Simulation summary

We ran HSE06 on MgGa2GeN4 (space group I-42m) (constrained to the MgAl2GeN4 lattice) and found that its calculated minimum vertical band gap is 3.829 eV.
When ZnHgTe2 (space group P3m1) (-3% biaxial strain in the (11-20) plane) is calculated with r2SCAN+SOC, the calculated minimum vertical band gap is 0.233 eV.
When CaSiF6 (space group R-3) is calculated with WC, the calculated minimum vertical band gap is 7.999 eV.
When RbCdYF6 (space group P312) is calculated with HSE06, the calculated minimum vertical band gap is 7.218 eV.
When YIn2GaN4 (space group P3m1) is calculated with HSE06, the calculated minimum vertical band gap is 1.664 eV.
We ran DD-RSH-CAM on Sc5Ga3N8 (space group P4mm) (constrained to the Sc5Al3N8 lattice) and found that its calculated minimum vertical band gap is 1.640 eV.
When rock-salt strontia ((001) plane strained biaxially by +1.6%) is calculated with HSE06, the calculated minimum vertical band gap is 4.865 eV. In experiments on unstrained SrO (NaCl type, Fm-3m), the smallest direct gap is 5.79 eV (single crystal, 2 K, direct gap at X point).
When rock-salt magnesium selenide (space group Fm-3m) (-0.75% [111] uniaxial strain) is calculated with r²SCAN, the calculated minimum vertical band gap is 3.415 eV. In experiments on unstrained MgSe (zinc blende, F-43m), the band gap is 4.05 eV (300 K).
When Ca2InIO6 (space group R3) is calculated with HSE06, the calculated minimum vertical band gap is 2.955 eV.
We ran r²SCAN on Cs2GeCl5I (space group I4mm) and found that its calculated minimum vertical band gap is 1.494 eV.
When SrGa4O7 (space group C2/c) is calculated with rev-vdW-DF2, the calculated minimum vertical band gap is 2.509 eV.
When K2RbTlI4 (space group P2/m) is calculated with rSCAN, the calculated minimum vertical band gap is 3.906 eV.
When SiTe2 (space group Ibam) is calculated with HSE06+D3, the calculated minimum vertical band gap is 1.263 eV.
When HgInCl (space group F-43m) is calculated with HSE06, the calculated minimum vertical band gap is 2.339 eV.
When SrCaSbI (space group R3m) is calculated with LMBJ, the calculated minimum vertical band gap is 2.029 eV.
We ran PBEsol on TiPtSi (space group F-43m) ((110) plane strained biaxially by +2%) and found that its calculated minimum vertical band gap is 1.426 eV.
When AgCuIn2Te4 (space group I-4) is calculated with HISS+SOC, the calculated minimum vertical band gap is 0.968 eV.
We ran WC on MgCd3SeTe2S (space group Pm) and found that its calculated minimum vertical band gap is 0.365 eV.
When CaClI (space group C2/m) is calculated with LDA (VWN), the calculated minimum vertical band gap is 3.963 eV.
When Ba2TlTaO6 (space group Fm-3m) (-1.6% [001] uniaxial strain) is calculated with TASK, the calculated minimum vertical band gap is 3.577 eV.
When KSrCO3F (space group P-6m2) ((0001) plane strained biaxially by -3%) is calculated with AM05, the calculated minimum vertical band gap is 4.356 eV. Measurements on unstrained KSrCO3F (P-6m2) find an optical gap of 6.36 eV (single crystal, UV transmission cut-off wavelength).
When Ag2CdSiSeTe3 (space group Cm) ((100) plane strained biaxially by -2.4%) is calculated with HISS, the calculated minimum vertical band gap is 1.623 eV, the strain energy per atom is 8.766 meV per atom and the mean biaxial stress (tension positive) is -1.956 GPa.
We ran HSE06 on MgV2S6 (space group C2/m) and found that its calculated minimum vertical band gap is 1.580 eV.
We ran DD-r2SCANH on Mg2BrI3 (space group Pm) (ε = +3% along [010], all other strain components zero) and found that its calculated minimum vertical band gap is 5.763 eV.